| formula | symmetry | case | theory | remark | result | measured |
|---|---|---|---|---|---|---|
| orthorhombic GaB₃Sb₂P₂ | Cmm2, orthorhombic | - | WC | - | formation energy 0.18 eV per atom | - |
| monoclinic BiSb₃S₃Te₃ | Cm, monoclinic | - | PET-MAD-S 1.6+D3(BJ) (machine-learned potential) | - | formation energy -0.22 eV per atom | - |
| In2GaAlN4 | P21 | neutral Al interstitial, 32-atom cell | r2SCAN | - | theoretical widest gap near the Fermi level 0.789 eV; theoretical gap between filled and empty levels 0.000 eV | - |
| tetragonal CaNi₂Si₂ (100) | I4/mmm, tetragonal | film 5.9 angstroms in thickness | PBEsol | - | work function 3.91 eV | - |
| cubic NiTi₂ (111) | Fm3̄m, cubic | film 6.7 angstroms in thickness | PBEsol | - | work function 3.03 eV | - |
| monoclinic Ag₂CO₃ | P2₁/m, monoclinic | neutral silver self-interstitial, pure-element reservoirs, 36-atom supercell | r2SCAN | doubtful: it includes the strain energy of another functional's geometry | formation energy 2.74 eV | - |
| orthorhombic InAl₂Sb₃ (010) | Imm2, orthorhombic | film 20.2 angstroms in thickness | HSE06@PBE | - | ionization potential 4.99 eV | - |
| tetragonal Nb₂Mo₃ (110) | I4/mmm, tetragonal | film 9.0 angstroms in thickness | PBEsol | - | density of states within about 0.2 eV of the Fermi level 0.784 states/eV per atom | - |
| 2H-SiC | - | - | PBEsol | - | lattice constant a 3.078 Å; lattice constant c 5.050 Å | a = 3.08, c = 5.05 Å (2H (wurtzite)) |
| tetragonal Li₄NH (001) | I4₁/a, tetragonal | film 7.4 angstroms in thickness | PBEsol | - | electron affinity 1.46 eV | - |
| alpha-PbO | - | sheet, 1L | r2SCAN | - | electron affinity 1.70 eV | - |
| trigonal Sn₂S₃Te | P3m1, trigonal | neutral tellurium on the tin site (next to 6 S), simulation box of 24 atoms | LAK | - | density of states within about 0.4 eV of the Fermi level 0.188 states/eV per atom | - |
| trigonal Co₂AlPb₂ | P3̄m1, trigonal | - | EAM (force field) | without LO-TO splitting | highest zone-center phonon frequency 308 cm⁻¹ | - |
| TaNb5O15 | P1 | - | r2SCAN | - | volume 12.8 Å³ per atom | - |
| triclinic Si₉Ge₃N₁₆ | P1, triclinic | - | LDA | - | formation energy -1.13 eV per atom | - |
| NiCuAl2 | P4/mmm | (110) surface, 4.1 Å film | PBE | - | mean distance to the nearest neighbour 2.495 Å; distance between the film's outermost nuclei 2.155 Å; shortest distance between two atoms 2.464 Å | - |
| A-Gd₂O₃ (0001) | - | film 5.8 angstroms in thickness | HSE06+D3(BJ) | - | electron affinity 2.08 eV | Gd2O3 (Ia-3): electron affinity 2.5 eV |
| rhombohedral TlGaGe₂Te₂ | R3m, rhombohedral | - | PET-MAD-S 1.6+D3(BJ) (machine-learned potential) | - | elastic constant C44 11.30 GPa; Poisson's ratio (Hill average) 0.259 | - |
| Ni3Sn | P63/mmc | (0001) surface, 6.3 Å film | LDA | doubtful | density of states within about 0.2 eV of the Fermi level 0.993 states/eV per atom | - |
| BiInSe₃ | - | gallium-on-indium substitution in a sheet, -0.8% in-plane biaxial strain, 1 in 7 substituted | WC | doubtful | electron affinity 4.96 eV | - |
| fcc Ni | - | - | PBE | - | volume 10.9 Å³ per atom | volume 10.94 Å³/atom (diffraction) |
| orthorhombic BN | Fmm2, orthorhombic | sheet, layer count 4 | rev-vdW-DF2 | - | mean distance to the nearest neighbour 1.450 Å; height between the outermost atoms 9.964 Å; mean spacing of the layers 3.321 Å | - |
| BaSrSi4 | C2221 | (110) surface, 13.3 Å film | PBE | - | electron affinity 2.97 eV | - |
| tetragonal Sc₃InAlN₅ | I4mm, tetragonal | - | LDA | without LO-TO splitting | highest zone-center phonon frequency 786 cm⁻¹ | - |